DFT results

Mg₁₄CoAlO₁₆ (space group P4/mmm) | r2SCAN+U | calculated band gap: 1.47 eV
KCd₂AtO₆ (space group R3) | hybrid DFT (HSE06) | calculated band gap: 1.77 eV
C₁₀H₁₄N₃NaO₅S (space group P1̄) | hybrid DFT (HSE06) | calculated band gap: 3.48 eV
magnesium silver antimonide (space group F4̄3m) | hybrid DFT (HSE06) | calculated band gap: 0.86 eV [experiment: MgAgSb (I-4c2): band gap 0.16 eV (estimate from experiment)]
Ca(HSeO4)2·H2O (space group P21/c) | hybrid DFT (HSE06) | calculated band gap: 5.83 eV
YSe₃ (space group C2) | hybrid DFT (HSE06) | calculated band gap: 1.49 eV
SrPdF₆ (space group R3̄) | hybrid DFT (HSE06) | calculated band gap: 4.53 eV
Ca₃Ce₂TiP₆ (space group C2/m) | hybrid DFT (HSE06) | calculated band gap: 0.60 eV
TlCdVCl₆ (space group C2/c) | hybrid DFT (HSE06) | calculated band gap: 2.67 eV
Cs₃Sr₂CaF₉ (space group P3̄m1) | hybrid DFT (HSE06) | calculated band gap: 8.66 eV
CoPdAs₆ (space group C2/m) | hybrid DFT (HSE06) | calculated band gap: 0.00 eV
Bi2AuF12 (space group P-1) | r2SCAN+rVV10 | calculated band gap: 0.99 eV
KTcP (space group P4/nmm) | hybrid DFT (HSE06) | calculated band gap: 0.00 eV
Tl₅LaCl₈ (space group I4̄) | hybrid DFT (HSE06) | calculated band gap: 4.29 eV
Ag₂MnSnBr₆ (space group R3̄) | r2SCAN+U+rVV10 | calculated band gap: 2.86 eV
Zr3RhAu2Al3 (space group P-62m) | DFT (r2SCAN) | calculated band gap: 0.00 eV